DFT results

hexagonal Zn3Li4Na3Cl13 (P6_3, No. 173) / HSE / calculated least direct gap 5.92 eV
orthorhombic CdLi4Sb2 (Pmn2_1, No. 31) / HSE / calculated least direct gap 1.32 eV
rhombohedral Tl3TeO3F (R3m, No. 160) / HSE / calculated least direct gap 2.52 eV
3R-WSe2 / HSE / calculated least direct gap 2.01 eV [experimental value: WSe2 (2H, P63/mmc): smallest direct gap 1.71 eV (77 K, A exciton transition energy, exciton binding not added)]
orthorhombic CdCuAcSe3 (Cmcm, No. 63) / HSE / calculated least direct gap 1.77 eV
orthorhombic PtRb2P2 (Cmcm, No. 63) / HSE / calculated least direct gap 1.69 eV
orthorhombic TaScO2F4 (Amm2, No. 38) / HSE / calculated least direct gap 4.85 eV
tetragonal SnMgK2Se4 (I-42m, No. 121) / HSE / calculated least direct gap 2.99 eV
trigonal K6NaAs7F42 (P-3, No. 147) / r²SCAN+rVV10 / calculated least direct gap 6.59 eV
Tl2SeO3 (C2) / r²SCAN+rVV10 / calculated least direct gap 3.35 eV
RbScW2O8 (P-3m1) / HSE / calculated least direct gap 5.82 eV
monoclinic ZrHg3Se2Cl6 (P2_1/c, No. 14) / HSE06+D3 / calculated least direct gap 4.08 eV / calculated band gap with spin-orbit coupling 3.82 eV / density 5.55 g/cm³ / energy above competing phases -31 meV/atom [experimental value: ZrHg3Se2Cl6 (phase not stated): density 5.42 g/cm³ (calculated from lattice parameters, X-ray density)]
hexagonal NbNa3O4 (P6_3mc, No. 186) / r²SCAN / calculated least direct gap 4.64 eV
UO3 (P-3m1) / HSE / calculated least direct gap 3.72 eV [experimental value: UO3 (P21): band gap 2.17 eV (experimental value quoted from Idriss)]
orthorhombic NaKTe3 (Pmmn, No. 59) / HSE / calculated least direct gap 1.27 eV
trigonal Pb2SeBr2 (P-3m1, No. 164) / HSE / calculated least direct gap 2.00 eV